DFT results

trigonal CdHgZn$_2$S$_4$ [P3m1, No. 156], (10-10)-plane biaxial strain: +2%
functional: DFT (r2SCAN)
lowest optical phonon at the zone centre (negative if imaginary): 29.80 cm⁻¹

nitratine (NaNO3) [R-3c], -1% uniaxial strain along [11-20]
functional: DFT (r2SCAN)
lattice constant a: 5.070 Å
lattice constant c: 16.30 Å
density: 2.350 g/cm³
mean distance to the nearest neighbour: 1.478 Å
shortest distance from Na to its first shell of neighbours: 2.358 Å
longest distance from Na to its first shell of neighbours: 2.365 Å
experimental value: unstrained NaNO3 (R-3c): a = 5.066, c = 16.593 Å (120 K, neutron diffraction); unstrained NaNO3 (soda-niter, R-3c): density 2.261 g/cm³

cubic NbFeBi [F-43m, No. 216], in the unit cell of NbFeSb
functional: BLYP
shear modulus (Hill average): 57.15 GPa
Young's modulus (Hill average): 154.3 GPa
elastic constant C11: 302.2 GPa
elastic constant C12: 106.8 GPa
elastic constant C44: 39.29 GPa

orthorhombic CaMnSnO$_4$ [Imma, No. 74]
functional: DFT (LDA)
formation energy: -2.29 eV/atom

t-Se, at a pressure of 6 GPa
functional: PET-OMAD-S+D3(BJ) (machine-learned potential)
volume: 20.2 Å³/atom
experimental value: Se (P3121) at ambient pressure: volume 26.10 Å³/atom (diffraction)

Mn2SSe [P-6m2]
functional: DFT (LDA)
mean Fermi velocity: 2.446 10⁵ m/s
largest spin moment on one atom: 3.334 μB

B2NP [R3m], -0.75% biaxial strain in the (0001) plane
functional: DFT-PBE
computed band gap: 0.19 eV

cubic Lu$_3$PbS$_4$ [Pm-3m, No. 221]
functional: DFT-PBE
density: 8.334 g/cm³
mean distance to the nearest neighbour: 2.777 Å
lattice constant a: 5.555 Å
mean distance from the Pb site to its 6 nearest neighbours: 2.777 Å

orthorhombic RuCoMnNi [Pmmm, No. 47], in the unit cell of RuCoPdNi
functional: DFT-PBE
mean distance to the nearest neighbour: 2.587 Å
mean distance from the Mn site to its 12 nearest neighbours: 2.642 Å

In2PAs [P-4m2]
functional: DFT-PBEsol
volume: 26.7 Å³/atom

PtNiAl2 [P4/mmm], +2.25% shear strain between [010] and [001]
functional: DFT (LDA)
density of states within about 0.2 eV of the Fermi level: 0.379 states/eV per atom
mean Fermi velocity: 7.629 10⁵ m/s

orthorhombic ZrRu$_2$Nb$_2$N$_5$ [Imm2, No. 44]
functional: PET-OMat-S (machine-learned potential)
remark: without LO-TO splitting
highest zone-center phonon frequency: 556 cm-1

orthorhombic YZnNi$_4$ [Cmmm, No. 65]
functional: DFT-PBE
remark: doubtful: it includes the strain energy of another functional's geometry
formation energy: -0.36 eV/atom

rhombohedral GaFe$_3$O$_6$ [R3, No. 146]
functional: DFT-PBE
largest spin moment on one atom: 3.659 μB

Sn2GePb [P3m1]
functional: DFT (LDA)
remark: doubtful: it includes the strain energy of another functional's geometry
formation energy: 0.20 eV/atom

cubic KTaO$_3$ [Pm-3m, No. 221]
functional: DFT-PBE
lattice constant a: 4.029 Å
density: 6.808 g/cm³
mean distance to the nearest neighbour: 2.181 Å
shortest distance from O to its first shell of neighbours: 2.014 Å
longest distance from O to its first shell of neighbours: 2.014 Å
experimental value: a = 3.989 Å (cubic perovskite), density 7.022 g/cm³ (cubic perovskite, calculated from crystal structure)

cubic MgZn [Pm-3m, No. 221], at a pressure of 7.5 GPa
functional: DFT-PBEsol
density of states within about 0.2 eV of the Fermi level: 0.293 states/eV per atom
mean Fermi velocity: 12.67 10⁵ m/s

γ′-Fe$_4$N [Pm-3m, No. 221], (111)-layered antiferromagnetic order
functional: PW91
density of states within about 0.4 eV of the Fermi level: 1.334 states/eV per atom
largest spin moment on one atom: 2.735 μB
experimental value: Fe4N (Pm-3m): ordered moment 2 μB (for Fe, face-centre site)

Al2PAs [P3m1], +3.6% biaxial strain in the (0001) plane
functional: DFT-PBE
lowest optical phonon at the zone centre (negative if imaginary): 89.17 cm⁻¹

trigonal CoPt$_2$Si$_6$ [P-3m1, No. 164]
functional: DFT-PBE
volume: 15.1 Å³/atom

tetragonal BiCuSeO [P4/nmm, No. 129], at a pressure of 2.5 GPa
functional: DFT (LDA)
computed smallest direct gap: 0.424 eV

orthorhombic Pb$_2$HfTiSe$_6$ [Pmm2, No. 25]
functional: SevenNet-0 (machine-learned potential)
volume: 29.6 Å³/atom

orthorhombic Ta$_3$NbC$_4$ [Cmmm, No. 65], uniaxial strain ∥ [001]: +3%
functional: LAK
density of states within about 0.2 eV of the Fermi level: 0.308 states/eV per atom

In2Al2SbAs3 [R3m]
functional: GFN1-xTB (tight binding)
volume: 25.2 Å³/atom

In2GaAlSb4 [Pmm2]
functional: DFT-PBE
elastic Debye temperature: 218.3 K

tetragonal PtS, +5.4% shear, axes [110] and [001]
functional: GFN1-xTB (tight binding)
remark: doubtful: it relaxed to a cell whose proportions differ from the given one's by over 8%
energy relative to the unstrained cell: 2.911 meV/atom
shear stress: 0.933 GPa

rhombohedral ScGa$_2$AlO$_6$ [R3, No. 146]
functional: SevenNet-0 (machine-learned potential)
shear modulus (Hill average): 82.92 GPa
Young's modulus (Hill average): 218.3 GPa
elastic constant C11: 340.5 GPa
elastic constant C12: 163.6 GPa
elastic constant C13: 120.9 GPa
elastic constant C33: 303.6 GPa

CoCu [R-3m]
functional: MEAM (force field)
volume: 11.6 Å³/atom

tetragonal LiVF$_4$ [I4$_1$/a, No. 88], moments aligned ferromagnetically
functional: DFT-PBEsol
lattice constant a: 4.849 Å
lattice constant c: 9.723 Å
density: 3.889 g/cm³
mean distance to the nearest neighbour: 1.945 Å

hexagonal InP [P-6m2, No. 187]
functional: DFT-PBEsol
volume: 21.5 Å³/atom
experimental value: InP (F-43m): volume 25.41 Å³/atom (diffraction)

tetragonal Li$_2$PbNAs [P4/mmm, No. 123]
functional: PET-OMAD-S (machine-learned potential)
shear modulus (Hill average): 27.10 GPa
Young's modulus (Hill average): 70.72 GPa
elastic constant C11: 98.67 GPa
elastic constant C12: 57.63 GPa
elastic constant C13: 25.86 GPa
elastic constant C33: 127.3 GPa

rhombohedral Ni$_3$TeO$_6$ [R3, No. 146], -3% biaxial (0001) strain at constant perpendicular cell length
functional: MACE-MPA-0 (machine-learned potential)
energy relative to the unstrained cell: 29.57 meV/atom
mean in-plane stress, positive in tension: -16.13 GPa